According to PBEsol, the (0001) facet of rhombohedral Bi3Pt2Sb [R-3] (4.0 Å film) has an E_surf of 0.47 J/m^2. According to PBE, hafnium at the niobium position in rhombohedral NbTaK2O6 [R3m] (1 in 4) has a unit-cell parameter a of 5.738 Å, a c of 14.08 Å, an average distance from the dopant site to its 6 nearest neighbors of 2.090 Å and a ΔV/V (per-atom volumes) of 1.112 %. At the r2SCAN level, titanium at the lutetium position in tetragonal MnCoLuSi2 [I-4m2] (1 in 5) shows an electronic DOS in a window of about ±0.4 eV centered on the Fermi energy of 0.508 states/eV per atom, a spin polarization around the Fermi energy of 25.36 %, a total spin magnetic moment of the cell of 18.39 μ_B and a highest spin moment of any atom of 2.935 μ_B. According to MACE-MPA-0 (machine-learned potential), Cu substituting for Ni (site 1 of 2) in CoNi3Si8 [P4/mmm] (1 in 12) has a substitution energy E_sub of 1.97 eV. According to PBE, rhombohedral Sn2RbKO3 [R-3m] (remark: doubtful) has an average ε_∞ of 4.783 and a direction-averaged n(0) of 2.187. At the PET-OMat-S (machine-learned potential) level, Ti substituting for Zr in Hf3ZrO8 [P-4m2] (1 in 4) shows a substitution energy E_sub of 1.48 eV. According to LDA, a two-dimensional (2D) nanosheet of rhombohedral chromic bromide [R-3] (2 layers) has an ionisation energy of 6.26 eV. As measured, Bi2Te3 (R-3m) has a band gap of 0.1 eV (film, 2 layers, Scanning tunnelling spectroscopy). At the LDA level, a sheet of Bi2Te3 [R-3m] (3 layers) shows a computed energy band gap of 0.46 eV.